Calculated properties

| Formula | Space group | System | Functional | Remark | Result | experiment |
|---|---|---|---|---|---|---|
| AgCuTi | P3m1 | - | r2SCAN meta-GGA | - | frequency of the lowest Γ-point optical mode (negative values denote imaginary frequencies) 71.84 cm-1 | - |
| zinc-blende SiGe | F-43m | (001)-plane biaxial strain: -1.6% | Tersoff (force field) | - | atomic volume 20.9 Å^3/atom | - |
| cubic cadmium sulfide | F-43m | (001)-plane biaxial strain: -2.4% | DFT (PBE) | - | conduction-band effective mass 0.12 m₀ | unstrained CdS (wurtzite, P63mc): electron mass = 0.205 m_e (single crystal, exciton magneto-absorption) |
| aluminum thiophosphate | I-4 | - | DFT (PBEsol) | without LO-TO splitting | highest-frequency Γ mode without LO–TO splitting 542 cm-1 | - |
| TiTaMo2 | Fm-3m | - | PET-MAD-S 1.6 (machine-learned potential) | - | frequency of the lowest Γ-point optical mode (negative values denote imaginary frequencies) 177.3 cm-1 | - |
| calcium selenide | P6_3/mmc | - | DFT (PBEsol) | - | compression modulus 40 GPa | CaSe (Fm-3m): bulk modulus = 51 GPa (equation of state) |
| α-cristobalite silica | P4_12_12 | - | GLLB-SC | - | calculated band-gap energy 9.83 eV | SiO2 (amorphous, fused silica): band gap = 9.0 eV (298 K) |
| beta-tin Si | I41/amd | - | r2SCAN meta-GGA | - | ρ0λ within the basal plane 6.540 10⁻¹⁶ Ω m²; c-axis resistivity scaling figure of merit (ρ0λ) 6.362 10⁻¹⁶ Ω m² | - |